monoclinic InCl in P21/m
functional: PET-OMAD-S (machine-learned potential)
volume: 28 Å³ per atom
experiment: InCl (P213): volume = 29.56 Å³/atom (diffraction)

Zr3Ti2Si3 in P63/mcm, Hf substituting for Ti, 1 in 8
functional: r2SCAN meta-GGA
substitution energy: 0.2 eV

trigonal Na2LiCu3Cl6 in P31m
functional: PET-OMat-S+D3(BJ) (machine-learned potential)
volume: 21 Å³ per atom

BeCo in Pm-3m, (110) surface, 11.0 Å film
functional: DFT (PBEsol)
work function: 5.0 eV

(10-10) rhombohedral RuCu surface in R-3m, 4.5 Å film
functional: DFT (PBEsol)
calculated band gap: 0.0 eV

monoclinic ordered GeAs0.5P0.5 in Cm, two-dimensional crystal, 2 layers
functional: PBE0@PBE
calculated smallest direct gap: 2.086 eV

triclinic ordered Zr0.5Ti0.5Si0.75Ge0.25 in P1, Ga replacing Si (Ga_Si) (site 2 of 3), 1 in 12
functional: DFT (PBEsol)
density of states within about 0.4 eV of the Fermi level: 0.405 states/eV per atom

(110) monoclinic Ni3Sn2Sb2 surface in C2/m, 11.4 Å film
functional: DFT (PBEsol)
density of states within about 0.2 eV of the Fermi level: 0.479 states/eV per atom

Cd6Te3SSe2 in Cm
functional: DFT (PBE)
mean electron effective mass: 0.06 electron masses

Ni6CuAu5 in Pmm2
functional: DFT (PBEsol)
volume: 15 Å³ per atom

(010) monoclinic Y2Cl3 surface in C2/m, 7.7 Å film
functional: DFT (PBE)
electron affinity: 2.7 eV

tetragonal ZrO2
functional: rigid-ion Morse (force field)
remark: doubtful
volume: 11 Å³ per atom
experiment: volume = 11.13 Å³/atom (diffraction)